Calculated properties

[optPBE-vdW] Mg4SSe3 (Pm-3m), +0.8% uniaxial strain along [110]: strain energy = 0.418 meV per atom, uniaxial stress (tension positive) = 0.865 GPa
[LDA] InS (Pnnm), -0.5% biaxial strain parallel to (100): theoretical direct gap Eg,dir = 1.622 eV [experimental value: unstrained InS (orthorhombic, Pnnm): smallest direct gap = 2.58 eV (single crystal, 10 K, optical absorption)]
[PET-OMat-S (machine-learned potential)] TiHfGe4 (Amm2), -1.2% biaxial strain parallel to (001): strain energy = 3.082 meV per atom, average in-plane stress (tensile positive) = -2.428 GPa
[PBEsol+D3] GaAl2P2Sb (I-4m2): min. optical phonon freq. at Γ (imag. as negative) = 69.82 1/cm
[GGA-PBEsol] AgKC2 (P42/mmc): min. optical phonon freq. at Γ (imag. as negative) = 22.45 1/cm
[PET-OMat-S (machine-learned potential)] ScPdF6 (P-1): K0 = 20 GPa
[SOGGA] rock-salt ScS (Fm-3m), -2.25% uniaxial strain along [001]: mean atomic volume = 16.6 Å^3/atom [experimental value: unstrained ScS (Fm-3m): volume = 17.23 Å³/atom (diffraction)]
[MS0] AgNO3 (R3c): theoretical band gap = 1.87 eV
[LDA] Ta2TiB4 (Immm): mean atomic volume = 9.8 Å^3/atom
[LDA] Sc4Se5S (Fdd2): reciprocal of the direction-averaged inverse hole effective mass = 0.306 mₑ
[HSE] ZnAlRu3Ta (I4/mmm) (remark: doubtful): E_mix (ref. TaRu3Al2 and TaRu3Zn2, both P4/mmm) = 11.80 meV per atom
[MACE-MPA-0+D3(BJ) (machine-learned potential)] HgCdS2 (I-42d): max. Γ phonon freq. (computed cell) = 271.8 1/cm
[r2SCAN+D3(BJ)] chalcopyrite CuBS2: mean atomic volume = 13.9 Å^3/atom
[GGA-PBEsol] Al2RuTi (P-6m2) (remark: without LO-TO splitting): highest Γ-point phonon frequency = 359 1/cm
[LDA] ZnSn2CdO4 (Pm): elastic-constant Debye temperature TD = 297.6 K
[MACE-MPA-0 (machine-learned potential)] SnZn4Sb (P4/mmm): K0 = 54 GPa